Simulation summary

## Ba2CdTeO6 (R-3), neutral O vacancy (VO), 30-atom host supercell
DD-r2SCANH results
calculated widest gap near the Fermi level: 2.528 eV
calculated gap between filled and empty levels: 2.528 eV
experiment: undoped Ba2CdTeO6 (I4/m): band gap = 3.3 eV (powder, diffuse reflectance)

## chalcopyrite CuGaTe2 (I-42d)
TASK results
calculated widest gap near the Fermi level: 1.082 eV
calculated gap between filled and empty levels: 1.082 eV
experiment: band gap = 1.18 eV (chalcopyrite)

## alpha-NiMoO4, N substitutional on O (NO) (site 3 of 5), doped with 3.12% nitrogen
hybrid DFT (HSE06) results
remark: doubtful
calculated widest gap near the Fermi level: 1.861 eV
experiment: undoped NiMoO4 (C2/m): optical gap = 2.81 eV (powder, UV-Vis diffuse reflectance)

## Ba2WO3F4 (Cc), Br substitutional on F (BrF) (site 3 of 4), 1 of 16 replaced
DSH results
calculated widest gap near the Fermi level: 5.820 eV
calculated gap between filled and empty levels: 5.820 eV

## Zn8S5Se2Te (P3m1), neutral Se vacancy (VSe) (site 1 of 2), 48-atom host supercell
hybrid DFT (HSE06) results
calculated widest gap near the Fermi level: 1.074 eV
calculated gap between filled and empty levels: 1.074 eV

## SbAsS3 (Pnma)
HSE03+SOC results
calculated widest gap near the Fermi level: 1.714 eV
calculated gap between filled and empty levels: 1.714 eV
experiment: SbAsS3 (amorphous): optical gap = 1.93 eV (film, 298 K, indirect allowed Tauc fit, as-prepared, optical transmission)

## CsGaSe2 (C2/c), In substitutional on Ga (InGa), 1 of 8 replaced
DFT (PBEsol) results
calculated widest gap near the Fermi level: 2.355 eV
calculated gap between filled and empty levels: 2.355 eV

## Ag2SnSe3 (Cm)
PBE0-1/3 results
calculated widest gap near the Fermi level: 2.083 eV
calculated gap between filled and empty levels: 2.083 eV
experiment: Ag2SnSe3 (phase not stated): band gap = 0.81 eV (293 K, photoelectric gap, photoconductivity)

## BaTiP2S8 (P-3)
r2SCANh+SOC results
calculated widest gap near the Fermi level: 1.513 eV
calculated gap between filled and empty levels: 1.513 eV

## orthorhombic AgAlO2, Pb substitutional on Al (PbAl), 1 of 8 replaced
hybrid DFT (HSE06) results
calculated widest gap near the Fermi level: 1.609 eV
calculated gap between filled and empty levels: 0.000 eV
experiment: undoped AgAlO2 (Pna21): band gap = 2.83 eV

## delafossite YCuO2 (R-3m)
hybrid DFT (HSE06) results
calculated widest gap near the Fermi level: 3.946 eV
calculated gap between filled and empty levels: 3.946 eV
experiment: YCuO2 (phase not stated): optical gap = 3.5 eV

## LiH2OCl (Pmma), P substitutional on O (PO), 1 of 8 replaced
DFT (PBEsol) results
calculated widest gap near the Fermi level: 2.438 eV
calculated gap between filled and empty levels: 1.107 eV

## K2SnSeTe (P-1), As substitutional on Se (AsSe), 1 of 6 replaced
DD-PBE0 results
remark: doubtful: a hybrid seldom loses a moment, so this one has probably kept a false state from its start
calculated widest gap near the Fermi level: 1.112 eV
calculated gap between filled and empty levels: 0.000 eV
net spin moment of the cell: 0.000 μB
largest spin moment on one atom: 0.000 μB

## YInGeS4 (P2_1), Zr substitutional on Y (ZrY), 1 of 4 replaced
DFT (r2SCAN) results
calculated widest gap near the Fermi level: 1.203 eV
calculated gap between filled and empty levels: 0.275 eV

## rock-salt PbSe, neutral Ar at an interstitial site (Ar_{i}), 32-atom host supercell
DFT (r2SCAN) results
calculated widest gap near the Fermi level: 0.779 eV
calculated gap between filled and empty levels: 0.779 eV
experiment: undoped PbSe (cubic, Fm-3m): band gap = 0.28 eV

## Al2NP (Pmc21), C substituting for N, 1 in 16
hybrid DFT (HSE06) results
calculated widest gap near the Fermi level: 1.157 eV
calculated gap between filled and empty levels: 0.000 eV

## CaSnP2O8 (C2/m), Sb substituting for P, 1 in 6
hybrid DFT (HSE06) results
calculated widest gap near the Fermi level: 4.803 eV
calculated gap between filled and empty levels: 4.803 eV

## monoclinic Ba2BiTaO6
HISS results
calculated widest gap near the Fermi level: 4.043 eV
calculated gap between filled and empty levels: 4.043 eV
experiment: Ba2BiTaO6 (R-3): band gap = 3.2 eV (film, 40 nm, optical absorption)

## ordered Sn0.25Si0.25Ge0.5 (P-4m2), Ga substitutional on Si (GaSi) (site 1 of 2), 1 of 8 replaced
hybrid DFT (HSE06) results
calculated widest gap near the Fermi level: 0.460 eV
calculated gap between filled and empty levels: 0.000 eV

## chalcopyrite-type ZnSnP2, F substitutional on P (FP), 1 of 16 replaced
DD-r2SCANH results
calculated widest gap near the Fermi level: 1.165 eV
calculated gap between filled and empty levels: 1.165 eV
experiment: undoped ZnSnP2 (I-42d): band gap = 1.66 eV (298 K, direct)

## ordered PbSe0.375Te0.625 (P-4m2), neutral Te self-interstitial (Te_{i}), 32-atom host supercell
hybrid DFT (HSE06) results
calculated widest gap near the Fermi level: 0.791 eV
calculated gap between filled and empty levels: 0.791 eV

## ZnSnO3 (R32)
hybrid DFT (HSE06) results
calculated widest gap near the Fermi level: 3.044 eV
calculated gap between filled and empty levels: 3.044 eV
experiment: ZnSnO3 (R-3): optical gap = 3.7 eV (at an unstated temperature, by optical absorption)

## KBrF4 (I4/mcm), Se substituting for F, 1 in 16
SCAN0 results
calculated widest gap near the Fermi level: 3.200 eV
calculated gap between filled and empty levels: 3.200 eV
net spin moment of the cell: 1 μB
largest spin moment on one atom: 0.556 μB

## PtPbBi6I12 (R-3), Br substituting for I (3-fold site), 1 in 24
HSE06+D3(BJ) results
calculated widest gap near the Fermi level: 1.767 eV
calculated gap between filled and empty levels: 1.767 eV